First-principles data

According to BLYP, a (110) slab of tetragonal WVTaSi6 (I4mm, No. 107) (4.5 Å film) has a theoretical bandgap energy of 0.0 eV.

At the PBEsol level, a (010) slab of orthorhombic GaMn2B (Pmn2_1, No. 31) (6.5 Å film) shows a theoretical bandgap energy of 0.0 eV.

According to HSE06@PBE, an atomically thin sheet of rhombohedral Bi2Te3 (R-3m, No. 166) (2 layers) has a theoretical bandgap energy of 0.8 eV. As measured, Bi2Te3 (R-3m) has a band gap of 0.1 eV (film, 2 layers, Scanning tunnelling spectroscopy).

At the HSE06 level, an atomically thin sheet of TiSTe shows a theoretical bandgap energy of 0.7 eV.

According to r2SCAN, a (001) slab of cubic MoO2 (Fd-3m, No. 227) (4.1 Å film) has a theoretical bandgap energy of 0.0 eV.

At the HSE06@PBE level, the (11-20) surface of RbLuOS (R3m) (5.5 Å film) shows a theoretical bandgap energy of 3.0 eV.

At the AM05 level, a (110) slab of tetragonal FeMnVTi (P4mm, No. 99) (4.1 Å film) (remark: doubtful) shows a theoretical bandgap energy of 0.0 eV.

According to PBEsol, monoclinic AlIn2Li4As (C2/m, No. 12) has a theoretical bandgap energy of 0.0 eV.